Computed values

[LDA] Cu-Co-Ni-Sn compound Cu₄CoNiSn₂ (C2/m), superlattice, 2/2 stacking: cell volume per atom = 12.9 Å³/atom
[PET-MAD-S 1.6 (machine-learned potential)] Y₃Ge₂F (P4̄m2): heat of formation = -1.40 eV atom⁻¹
[MS2] NaLiAs₂Se₄ (Cm), superlattice, 1/1 stacking (remark: doubtful): reciprocal of the direction-averaged inverse hole effective mass = 0.536 m_0
[AM05] vanadium niobium nitride VNbN₂ (P6̄m2): heat of formation = -1.45 eV atom⁻¹
[PBEsol] scandium gallium aluminum nitride ScGaAlN₃ (I4mm) (remark: doubtful): m_e* = 0.24 m_0
[PET-OMAD-S (machine-learned potential)] CuAu-ordered In₀.₅Ga₀.₅P: cell volume per atom = 22.6 Å³/atom
[r2SCAN+D3(BJ)] ordered GaTe₀.₅Se₀.₅, 2D sheet, bilayer, parallel stacking, Te over Se: a-axis length = 3.914 angstrom, mean nearest-neighbour distance = 2.497 angstrom, vertical distance between the top and bottom atoms = 13.80 angstrom, distance between the centres of the two layers = 8.954 angstrom
[LDA] W-Re compound WRe₃ (P6̄m2) (remark: doubtful: it includes the strain energy of another functional's geometry): heat of formation = 0.15 eV atom⁻¹
[PBEsol] NiAs-type CrTe: cell volume per atom = 20.9 Å³/atom; vs lab value: volume = 21.31 Å³/atom (diffraction)
[PBEsol] ScTaRu2 (Fm-3m): a-axis length = 6.288 angstrom, mass per unit volume = 11.44 g/cm^3, mean nearest-neighbour distance = 2.723 angstrom, average distance from Ta to its 8 nearest neighbors = 2.723 angstrom
[r2SCAN] palladium tin lead germanide Pd₄SnPbGe₂ (P2₁), superlattice, 2/2 stacking: mass per unit volume = 10.19 g/cm^3, mean nearest-neighbour distance = 2.580 angstrom, a-axis length = 6.363 angstrom, lattice constant b = 6.364 angstrom, unit-cell edge length c = 7.221 angstrom, interaxial angle β in the conventional cell = 90.04 degrees
[r2SCAN+D3(BJ)] 1T-SnSSe: cell volume per atom = 24.6 Å³/atom
[LDA] platinum selenide PtSe₂, 2D sheet, two monolayers stacked with a 180° twist, selenium above selenium: electron affinity χ = 4.69 eV
[LDA] gallium selenide GaSe, 2D sheet, bilayer, parallel stacking, Se over Ga: electron affinity χ = 4.10 eV
[PBE] tin sulfide SnS₂, 2D sheet, two monolayers stacked with a 180° twist, sulfur above tin: electron affinity χ = 5.29 eV
[LDA] Nb₃CN₂ (P6̄m2): cell volume per atom = 10.7 Å³/atom
[PET-OMAD-S (machine-learned potential)] lithium indium arsenide Li₂InAs (P4/mmm): stiffness matrix element C44 = 30.45 GPa, highest zone-center phonon frequency of the computed cell = 342.8 cm^-1
[PET-OMat-S (machine-learned potential)] Co2AuZn (C2/m): heat of formation = 0.13 eV atom⁻¹
[PBE] Ti-Fe-Ni-Sn compound Ti₂FeNiSn₂ (P4̄m2), superlattice, 2/2 stacking: net magnetization = 0.26 Bohr magnetons per atom
[PBE] Y₄SbBi₃ (Pm3̄m): highest zone-center phonon frequency of the computed cell = 149.8 cm^-1
[SevenNet-l3i5 (machine-learned potential)] scandium indium gallium oxide ScInGa₂O₆ (R3), superlattice, 2/2 stacking: heat of formation = -2.15 eV atom⁻¹
[rSCAN] cesium potassium platinum carbide CsKPtC₂ (P2/m), superlattice, 1/1 stacking: reciprocal of the direction-averaged inverse hole effective mass = 0.397 m_0
[LDA] TaS2, sheet, two layers, turned 180°, S over S: DOS near E_F (about ±0.2 eV) = 0.755 states/eV per atom
[r2SCAN+rVV10] HfZrCN (C2/m), 1 + 1 superlattice (remark: doubtful: it includes the strain energy of another functional's geometry): heat of formation = -1.62 eV atom⁻¹